DFT results

Crystal & Space group & measured & Theory & Result \\
\hline
CrSi2 & I4/mmm, no. 139 & CrSi2 (P6222): shear modulus 153.3 GPa (single crystal), Young's modulus 347 GPa, Poisson's ratio 0.16 (single crystal) & MACE-MPA-0 (machine-learned potential) & Hill-averaged shear modulus GH 144.7 GPa; Hill-averaged Young's modulus 352.3 GPa; E − E(P6222) -5.35 meV/atom; polycrystalline Poisson's ratio ν (Hill average) 0.218; vL (polycrystal) 8.907 km s⁻¹; polycrystalline transverse sound velocity 5.350 km s⁻¹ \\
TiC3O8 & C2, no. 5 & - & SevenNet-l3i5+D3(BJ) (machine-learned potential) & Hill-averaged shear modulus GH 49.81 GPa; Hill-averaged Young's modulus 120.2 GPa \\
w-InN & - & C12 104 GPa (wurtzite, 300 K); InN (P63mc): C11 225 GPa (film, grazing-incidence inelastic x-ray scattering), C13 108 GPa (film, grazing-incidence inelastic x-ray scattering), C33 265 GPa (film, grazing-incidence inelastic x-ray scattering) & GFN1-xTB (tight binding) & Hill-averaged shear modulus GH 28.56 GPa; Hill-averaged Young's modulus 76.24 GPa; elastic stiffness constant C11 118.8 GPa; elastic stiffness constant C12 56.99 GPa; elastic stiffness constant C13 52.35 GPa; elastic stiffness constant C33 131.1 GPa \\
Zr3Ta3Ga4 & Amm2, no. 38 & - & PET-OMat-S (machine-learned potential) & Hill-averaged shear modulus GH 89.47 GPa; Hill-averaged Young's modulus 220.1 GPa \\
FeCoNi2B4 & Pmm2, no. 25 & - & PET-OMat-S (machine-learned potential) & Hill-averaged shear modulus GH 124.4 GPa; Hill-averaged Young's modulus 323.5 GPa; polycrystalline Poisson's ratio ν (Hill average) 0.300; vL (polycrystal) 7.771 km s⁻¹; polycrystalline transverse sound velocity 4.156 km s⁻¹; Debye temperature from elastic constants 692.9 K \\
In2GeSiO7 & Cm, no. 8 & - & MACE-MPA-0 (machine-learned potential) & Hill-averaged shear modulus GH 51.88 GPa; Hill-averaged Young's modulus 137.2 GPa; polycrystalline Poisson's ratio ν (Hill average) 0.323; vL (polycrystal) 6.202 km s⁻¹; polycrystalline transverse sound velocity 3.172 km s⁻¹; Debye temperature from elastic constants 450.5 K \\
TiPdTe2S2 & P2/m & - & PET-OMat-S (machine-learned potential) & Hill-averaged shear modulus GH 19.85 GPa; Hill-averaged Young's modulus 49.59 GPa; polycrystalline Poisson's ratio ν (Hill average) 0.249; vL (polycrystal) 3.237 km s⁻¹; polycrystalline transverse sound velocity 1.871 km s⁻¹; Debye temperature from elastic constants 217.1 K \\
Zn3S2Te & I-4m2, no. 119 & - & r2SCAN+D3(BJ) & Hill-averaged shear modulus GH 31.12 GPa; Hill-averaged Young's modulus 81.17 GPa; elastic stiffness constant C11 122.2 GPa; elastic stiffness constant C12 31.95 GPa; elastic stiffness constant C13 55.91 GPa \\
In2Ga3TlSb6 & Pmm2, no. 25 & - & PET-OMat-S (machine-learned potential) & Hill-averaged shear modulus GH 19.85 GPa; Hill-averaged Young's modulus 50.69 GPa \\
Cd3SeTe2 & P3m1, no. 156 & - & GGA-PBE & Hill-averaged shear modulus GH 13.73 GPa; Hill-averaged Young's modulus 36.72 GPa; elastic stiffness constant C11 59.37 GPa; elastic stiffness constant C12 28.05 GPa; elastic stiffness constant C13 24.94 GPa \\
InBP2 & P3m1, no. 156 & - & PET-OMAD-S (machine-learned potential) & Hill-averaged shear modulus GH 45.04 GPa; Hill-averaged Young's modulus 115.7 GPa; elastic stiffness constant C11 125.9 GPa; elastic stiffness constant C12 50.86 GPa; elastic stiffness constant C13 61.02 GPa; elastic stiffness constant C33 243.6 GPa \\
MgZn3Sb2S & P4/mmm & - & PET-MAD-S 1.6 (machine-learned potential) & Hill-averaged shear modulus GH 20.77 GPa; Hill-averaged Young's modulus 55.12 GPa; elastic stiffness constant C11 86.58 GPa; elastic stiffness constant C12 38.75 GPa; elastic stiffness constant C13 22.85 GPa; elastic stiffness constant C33 139.4 GPa \\
wurtzite ZnO & - & shear modulus 45.5 GPa (298 K, isotropic average from single-crystal elastic constants), Young's modulus 123.6 GPa (single crystal, 298 K), C11 207 GPa (300 K), C12 121.1 GPa (single crystal), C13 104.2 GPa (wurtzite), C33 209.5 GPa (300 K) & PET-MAD-S 1.6 (machine-learned potential) & Hill-averaged shear modulus GH 41.24 GPa; Hill-averaged Young's modulus 113.2 GPa; elastic stiffness constant C11 207.6 GPa; elastic stiffness constant C12 129.9 GPa; elastic stiffness constant C13 110.9 GPa; elastic stiffness constant C33 218.7 GPa \\
2H-GaSb & - & GaSb (phase not stated): shear modulus 34.2 GPa (isotropic average); GaSb (sphalerite, F-43m): Young's modulus 76 GPa & PET-OMat-S (machine-learned potential) & Hill-averaged shear modulus GH 27.37 GPa; Hill-averaged Young's modulus 67.88 GPa; elastic stiffness constant C11 82.78 GPa; elastic stiffness constant C12 28.74 GPa; elastic stiffness constant C13 18.93 GPa; elastic stiffness constant C33 92.97 GPa \\
PtNi3SiGe3 & Pm, no. 6 & - & MACE-MPA-0 (machine-learned potential) & Hill-averaged shear modulus GH 57.33 GPa; Hill-averaged Young's modulus 151.3 GPa \\
LuTiO2S & P4/mmm, no. 123 & - & MACE-MPA-0 (machine-learned potential) & Hill-averaged shear modulus GH 42.74 GPa; Hill-averaged Young's modulus 115.6 GPa; elastic stiffness constant C11 338.2 GPa; elastic stiffness constant C12 148.4 GPa; elastic stiffness constant C13 46.97 GPa; elastic stiffness constant C33 151.5 GPa \\